DFT results

At the HSE03 level, monoclinic PdPtTe4 (001) in P2_1/c (thickness t = 9.9 Å) (remark: doubtful: the step to a band edge, which was taken from another method's bands, may not hold here) shows a work function Φ of 4.67 eV.

At the DFT (PBE) level, orthorhombic ordered Hf0.5Zr0.5Si (100) in Pmn2_1 (thickness t = 3.8 Å) (remark: doubtful) shows a DOS within ~0.2 eV of E_F of 0.550 states/eV per atom.

At the DFT (PBE) level, body-centered tetragonal indium (001) (thickness t = 13.7 Å) shows a calculated bandgap energy of 0.00 eV. Experiment gives bulk In (I4/mmm) a band gap of 0 eV (a metal, no gap).

According to MACE-MPA-0 (machine-learned potential), cubic Os2BeSi (110) in Fm-3m (thickness t = 8.1 Å) has a surface energy of 2.20 J/m^2.

According to DFT (PBE), neutral V_Al (site 4 of 5) in monoclinic ordered AlP0.2As0.8 in Cm (calculated in a cell of 30 atoms) has a largest on-site spin moment of 0.116 Bohr magnetons.

According to PBE+D3(BJ), a sheet of 2H-TaS2 in P63/mmc (2 layers) has a mean NN distance of 2.469 angstrom, an out-of-plane distance between the outermost atoms of 9.167 angstrom and a mean interlayer d-spacing of 6.029 angstrom.

According to WC, neutral Cd_Sn in rhombohedral ordered Mg0.5Cd0.5Sn0.5Si0.5O3 in R3 (calculated in a cell of 70 atoms) has a net spin magnetisation per cell of 2 Bohr magnetons and a largest on-site spin moment of 0.243 Bohr magnetons.

At the r2SCAN+rVV10 level, neutral F_i in hexagonal ordered Cs0.5Rb0.5NiCl3 in P-6m2 (calculated in a cell of 30 atoms) shows a net spin magnetisation per cell of 11 Bohr magnetons and a largest on-site spin moment of 1.588 Bohr magnetons.

At the DFT (r2SCAN) level, beta-copper(I) chloride (10-10) (thickness t = 13.2 Å) (remark: doubtful: the cells may differ in a second way, such as a distortion that only some of them made, so their differences needn't come from the stated change) shows a surface energy of -0.04 J/m^2.

At the DFT (r2SCAN) level, the (11-20) surface of PtNi2Si6 in P-3m1 (7.9 Å film) shows a calculated bandgap energy of 0.00 eV.

According to DFT (PBEsol), monoclinic ordered Ga0.4Al0.6As0.8Sb0.2 in Cm has a unit-cell parameter a of 7.078 angstrom, a b of 4.087 angstrom and a cell parameter along the c axis of 16.86 angstrom.

According to r2SCAN+rVV10, SnPtSe4 in P2/m has a DOS within ~0.4 eV of E_F of 0.091 states/eV per atom.

According to DFT (PBE), diamond-cubic Ge in Fd-3m has a unit-cell parameter a of 5.770 angstrom, a ρ_calc of 5.023 g/cm³, a mean NN distance of 2.498 angstrom and an average nearest-neighbor distance around Ge (CN = 4) of 2.498 angstrom. In experiments on it, a = 5.646 Å (298 K) and the density is 5.33 g/cm³ (cubic, 298 K).

At the hybrid DFT (HSE06) level, a (110) slab of tetragonal NbN (niobium nitride) in I4_1md (thickness t = 7.1 Å) shows a calculated bandgap energy of 0.54 eV. Experiment gives bulk NbN (Fm-3m) a band gap of 0 eV (a metal, no gap).

According to DFT-LDA, neutral H_i in trigonal AlSb (aluminum antimonide) in P3m1 (+0.8% biaxial (0001) strain, 36-atom supercell, Al-rich conditions) (remark: doubtful: it includes the strain energy of another functional's geometry) has an E_f of 1.15 eV.

According to DFT (PBEsol), monoclinic GaAgSSe (010) in Cc (thickness t = 4.1 Å) has a mean NN distance of 2.352 angstrom, a z_max − z_min of the slab's atomic positions of 3.331 angstrom and a separation of the closest pair of atoms of 2.263 angstrom.